First-principles data

formula & space group & case & functional & remark & result & measured \\
\hline
HfSn$_2$SiO$_8$ & #10 & - & PBEsol & - & D$_{calc}$ 7.119 g/cm3; ⟨d$_{NN}$⟩ 1.947 angstrom; unit-cell parameter a 4.623 angstrom; b 3.096 angstrom; c-axis lattice parameter 9.322 angstrom; β (conventional cell) 90.94 deg & - \\
ordered AlP$_{0.6}$Sb$_{0.4}$ & #160 & - & PBE & - & heat of formation -0.37 eV/atom & - \\
ordered SnS$_{0.75}$Se$_{0.25}$ & - & 2D form & HSE06@PBE & doubtful & electron affinity χ 3.17 eV & - \\
In$_2$ZrN$_2$S$_2$ & #187 & - & BLYP & - & atomic volume 19.1 A^3/atom & - \\
GaAlAs2 & P3m1 & - & PBE & - & calculated bandgap energy 0.59 eV & - \\
NbP (niobium phosphide) & #109 & -1% biaxial strain in the (001) plane & PBEsol & - & unit-cell parameter a 3.286 angstrom; c-axis lattice parameter 11.40 angstrom; D$_{calc}$ 6.683 g/cm3; ⟨d$_{NN}$⟩ 2.510 angstrom; shortest P nearest-neighbour distance 2.510 angstrom; longest P–neighbour distance in the first coordination sphere 2.512 angstrom & unstrained NbP (NbP type, room-temperature phase, I41md): a = 3.325, c = 11.38 Å; unstrained NbP (tetragonal, I41md): density = 6.5 g/cm³ (298 K) \\
MnSb$_2$Se$_2$Te$_2$ & - & 2D form & PBE & - & ionisation energy 4.98 eV & - \\
Sb2AlAs3 & P3m1 & - & PBEsol & - & heat of formation 0.06 eV/atom & - \\
barium lead fluoride (BaPbF$_4$) & #129 & - & SevenNet-0+D3(BJ) (machine-learned potential) & - & wavenumber of the lowest-lying optical phonon at the Brillouin zone centre (negative if imaginary) -37.51 cm⁻¹ & - \\
Bi2O3 & Fd-3m & +0.5% biaxial strain in the (111) plane & r²SCAN+D3(BJ) & - & atomic volume 17.6 A^3/atom & unstrained Bi2O3 (P-421c): volume = 16.91 Å³/atom (diffraction) \\
SiGeN$_2$O & #4 & +1% biaxial strain in the (100) plane & PBEsol & - & E$_{strained}$ − E$_{unstrained}$ 1.622 meV per atom; avg. in-plane stress (+ = tension) 2.224 GPa & - \\
MgFeClBr$_3$ & - & 2D form, +4% uniaxial strain in its plane, at right angles to a shortest lattice vector & WC & - & electron work function 5.13 eV & - \\
B2 PdCu & Pm-3m & - & PBE & - & avg. Fermi velocity v$_F$ 3.781 10⁵ m/s & - \\
ZrGeO$_4$ (zirconium germanate) & #31 & +1.5% biaxial strain in the (100) plane & AM05 & - & calculated lowest direct band-gap energy E$_{dir}$ 1.611 eV & - \\
neodymium vanadium manganese oxide (NdV$_4$Mn$_3$O$_{12}$) & #12 & - & PBE+U & - & atomic volume 10.9 A^3/atom & - \\
intermetallic Fe$_4$Co & #69 & +2% uniaxial strain along [010] & LDA & - & calculated bandgap energy 0.00 eV & - \\